Computed values

formula	symmetry	theory	result	measured
scandium aluminate	No. 194	HSE06 hybrid DFT	calculated minimum vertical gap between the valence and conduction bands 6.29 eV	-
LiPaO₃	No. 63	HSE06 hybrid DFT	calculated minimum vertical gap between the valence and conduction bands 4.48 eV	-
yttrium diselenide	No. 71	HSE06 hybrid DFT	calculated minimum vertical gap between the valence and conduction bands 1.59 eV; calculated band-gap energy (incl. SOC) 1.04 eV	-
La2Mo3O12	C2/c	HSE06 hybrid DFT	calculated minimum vertical gap between the valence and conduction bands 5.10 eV; calculated band-gap energy (incl. SOC) 5.09 eV	band gap = 3.6 eV (crystalline La2Mo3O12 with isolated MoO4 tetrahedra, powder, diffuse reflectance)